Simulation summary

Heusler Rh2MnSn (Fm-3m) by r2SCAN0 → local spin moment on Rh 0.54 Bohr magnetons, local spin moment on Mn 4.27 Bohr magnetons
Sn2Ir (Fm-3m) by BLYP → mean atomic volume 23.7 Å3/atom [observed: volume = 21.22 Å³/atom (diffraction)]
orthorhombic perovskite GaLaO3 by RPBE (remark: of the electrons alone, at long wavelengths) → optical index n 2.25, optical birefringence 0.0280
hexagonal TaSi2 by LAK → unit cell dimension a 4.803 Å, c lattice constant 6.574 Å [observed: a = 4.773, c = 6.552 Å (CrSi2 type)]
antifluorite Li2S (Fm-3m) by r2SCAN meta-GGA → formation enthalpy -1.52 eV per atom [observed: formation enthalpy = -441.4 kJ/mol (298 K)]
CdCl2-type CoCl2 (R-3m) by r2SCAN+rVV10 → mean atomic volume 20.5 Å3/atom [observed: volume = 21.09 Å³/atom (diffraction)]
Fe2As (P4/nmm) by HSE06+D3 → net magnetization 1.97 μB per atom
pyrophanite (TiMnO3) (R-3) by revPBE+D3 (remark: D3 may have made this false; in its own antiferromagnetic order) → net magnetization 0.00 μB per atom